Calculated properties

DFT (r2SCAN) run on BaGe₂Mn₂ (space group I4/mmm, No. 139) finished: maximum atomic magnetic moment μ_max = 3.92 μB, saturation magnetic polarisation Js = 0.00 T, abs(P(EF)) = 0.00 %, energetic preference for ferromagnetism over the lowest-lying alternative ordering = -92 meV per magnetic atom; vs experiment: ordered moment 3.66 μB (for Mn, 2 K, neutron powder diffraction)
hybrid DFT (HSE06) run on Ir₇MgO₄₈Sr₂₄ (space group P1̄, No. 2) finished: formation enthalpy = -2.05 eV atom⁻¹
DD-r2SCANH with spin-orbit coupling run on BiCaO₆SrY (space group P1̄, No. 2) finished: calculated electronic band gap = 4.81 eV
DFT (r2SCAN) run on B₂CaIr₂ (space group Fddd, No. 70), (110) surface plane finished: surface energy = 1.74 J/m^2
hybrid DFT (HSE06) run on AsCuGeTe (space group R3m, No. 160) finished: magnetic moment = 0.00 μB/atom
DFT (r2SCAN) run on SbSc₂Sn (space group Cmcm, No. 63), zinc interstitial finished: binding energy of a single interstitial Zn atom = -0.63 eV, voltage on addition of one Zn atom = -0.31 V, effective volume of one added zinc atom = 15.4 Å^3, Δμ_tot of the cell upon incorporation of a single Zn atom = 0.00 μB
DFT (r2SCAN) run on WMo (space group Fd-3m) finished: r2SCAN electron-phonon resistivity at room temperature in the lowest-resistivity direction = 6.15 uOhm cm, ρ_max/ρ_min over crystal directions in r2SCAN = 1.00, Ziman resistivity ρe-ph at T = 77 K (r²SCAN) = 0.72 uOhm cm, phonon-limited (1/ρ)(dρ/dT) at room temperature from r2SCAN = 0.377 % per K, τ_Drude (300 K, r2SCAN) = 14.2 fs, r2SCAN plasma frequency = 7.48 eV
hybrid DFT (HSE06) run on double perovskite LiBa2ReO6 (space group Fm-3m) finished: calculated min. direct gap = 3.29 eV
DFT (r2SCAN) run on B₁₆Co₁₅Sb (space group Cm, No. 8) finished: modulus of elasticity in shear = 124 GPa, elastic modulus (E) = 323 GPa
the study of a defect in HSE06 (with r2SCAN+rVV10's lattice and size correction) run on Bi₂SSe₂ (space group Pnma, No. 62), magnesium-for-bismuth substitution finished: EC − ED (HSE06) = 0.93 eV, HSE06 defect acceptor level above the VBM = 0.66 eV, HSE06 ionization energy of the deepest defect level, measured from the nearer band edge = 0.66 eV
HSE06 with spin-orbit coupling where it matters, averaged at 300 K, over all directions run on Mg3ZnSe4 (space group P-43m) finished: HSE06 mean hole effective mass mh* = 1.13 mₑ
DFT (r2SCAN) run on AgTa2Te4 (space group Pm) finished: lowest antisite pair formation energy = 2.31 eV
DFT (r2SCAN) run on Zr2AuZn (space group Pmmn) finished: magnetic moment = 0.43 μB/atom
DFT (r2SCAN) run on Al₂Mg₂S₃Te₂ (space group P3̄m1, No. 164) finished: magnetic moment = 0.00 μB/atom
r2SCAN+U run on MgNiSi2O6 (space group C2/c), neutral O vacancy, O-rich finished: defect formation energy = 5.98 eV
r2SCAN+rVV10 run on Te₅Tl₂ (space group C2/m, No. 12) finished: density = 7.10 g/cc, energy relative to competing phases = 14 meV/atom, cohesive energy = 2.61 eV atom⁻¹
DFT (r2SCAN) run on BiNiSe (space group P2₁3, No. 198), (100) surface plane finished: adsorption energy of the undissociated H₂O molecule with the r²SCAN meta-GGA = -0.33 eV
DFT (r2SCAN) run on CuFePd₂ (space group P4/mmm, No. 123) finished: density = 10.20 g/cc, energy relative to competing phases = 33 meV/atom, cohesive energy = 4.32 eV atom⁻¹, DOS at the Fermi level = 0.57 per eV per atom
DFT (r2SCAN) run on ordered Mg₀.₂Cd₀.₈Te (space group I4̄, No. 82) finished: density = 5.29 g/cc, energy relative to competing phases = 1 meV/atom, cohesive energy = 2.40 eV atom⁻¹
DFT (r2SCAN) run on Cr₄Re (space group I4/m, No. 87), (501) surface plane finished: surface energy = 2.99 J/m^2
HSE06+D3 run on Al₂GeSe (space group I4̄2d, No. 122) finished: magnetic moment = 0.00 μB/atom
DFT (r2SCAN) run on Au₃Pd₈ (space group C2/m, No. 12) finished: average volume per atom = 15.6 A^3/atom
r2SCAN+U run on AsCrO₆Sn (space group P4₂nm, No. 102) finished: maximum atomic magnetic moment μ_max = 2.43 μB, saturation magnetic polarisation Js = 0.00 T, energetic preference for ferromagnetism over the lowest-lying alternative ordering = -1 meV per magnetic atom
DFT (r2SCAN) run on Zr3Zn2O (space group P4132), interstitial Ni finished: binding energy of a single interstitial Ni atom = -1.50 eV, effective volume of one added nickel atom = 13.8 Å^3, Δμ_tot of the cell upon incorporation of a single Ni atom = -2.43 μB
r2SCAN+rVV10 run on Cl₆Mg (space group C2/m, No. 12), (111̄) surface plane finished: surface energy = 0.23 J/m^2
DFT (r2SCAN) run on Zr3Ni3Sb4 (space group I-43d) finished: modulus of elasticity in shear = 69 GPa, elastic modulus (E) = 176 GPa
DD-RSH-CAM with spin-orbit coupling run on ordered Cd₀.₂Zn₀.₈Te₀.₈S₀.₂ (space group Imm2, No. 44) finished: calculated DD-RSH-CAM minimum direct gap minus fundamental gap = 0.00 eV
G0W0 from r2SCAN run on Zr3SiO8 (space group I-42m) finished: calculated Eg (G0W0) = 6.15 eV
DFT (r2SCAN) run on Fe₉ThZr₂ (space group R3̄m, No. 166) finished: modulus of elasticity in shear = 78 GPa, elastic modulus (E) = 196 GPa
r2SCAN+U run on Cr₈LaO₄₈Te₈Y₇ (space group P1̄, No. 2), (0001) surface plane finished: ionization energy = 6.25 eV
hybrid DFT (HSE06) run on LaO₄Y (space group Cm, No. 8) finished: calculated electronic band gap = 5.42 eV
DFT (r2SCAN) run on FeCuAl (space group P4/nmm) finished: spin polarization P of the electric current (P < 0 for minority spin) = 64 %, minimum plasma frequency over all directions = 5.65 eV, max. eigenvalue of the ωp tensor = 5.96 eV, bulk resistivity times mean free path, ρ0λ = 11.0 10⁻¹⁶ Ω m², resistivity–mean free path product along the most favorable axis = 9.9 10⁻¹⁶ Ω m², ρλ along the worst axis = 13.8 10⁻¹⁶ Ω m²